Within hybrid DFT (HSE06), LiBe2(BO3)F2 (C2) is found to have a calculated Eg of 7.47 eV.
Ba6Cr5SiO16 (Pmn21, #31) was studied in r2SCAN+U, where its calculated Eg equals 1.52 eV.
When Gd2Ti2O7 (Fd-3m) is measured, the band gap is 3.5 eV (cubic pyrochlore). Gd2Ti2O7 pyrochlore was studied in r2SCAN+U, where its calculated Eg equals 3.33 eV.
Within hybrid DFT (HSE06), KHBPO5 (Cc, #9) is found to have a calculated Eg of 7.88 eV.
When AgF (phase not stated) is measured, the band gap is 2.8 eV (single crystal, indirect). AgF (P63/mmc, #194) was studied in hybrid DFT (HSE06), where its calculated Eg equals 1.29 eV.
Ba2BeAs2 (Pnnm, #58) was studied in hybrid DFT (HSE06), where its calculated Eg equals 0.90 eV.
In the lab, Dy2S3 (Th3P4 type, I-43d) shows an optical gap of 3.0 eV (approximate absorption edge, composition near Dy2S3). Within DFT (r2SCAN), Dy2S3 (R-3, #148) (remark: 4f levels left out) is found to have a calculated Eg of 2.71 eV.
Ag2SrZrO4 (C2/m) was studied in DFT (PBE), where its calculated Eg equals 2.17 eV.
When Sb2O3 (Fd-3m) is measured, the optical gap is 4.0 eV (roughly, for indirect transitions, at an unstated temperature, by optical measurements). Sb2O3 (C2/c, #15) was studied in hybrid DFT (HSE06), where its calculated Eg equals 3.25 eV.
CuPS (C2/c, #15) was studied in HSEsol, where its calculated Eg equals 1.41 eV.
Tl2TiCl5 (P4/mmm, #123) was studied in r2SCAN+U+rVV10, where its calculated Eg equals 1.71 eV.
LiBiSe2 (P-3m1, #164) was studied in r2SCANh, where its calculated Eg equals 1.79 eV.
Na2HfF6 (P-62m, #189) was studied in DFT (r2SCAN), where its calculated Eg equals 8.33 eV.
Within hybrid DFT (HSE06), CsCdAlTe3 (C2221, #20) is found to have a calculated Eg of 2.74 eV.
Within an optimally tuned hybrid with spin-orbit coupling, SrHgO2 (R-3m) is found to have a calculated Eg of 4.81 eV.
Within DFT (r2SCAN), Li4TaO4F (C2/m, #12) is found to have a calculated Eg of 3.17 eV.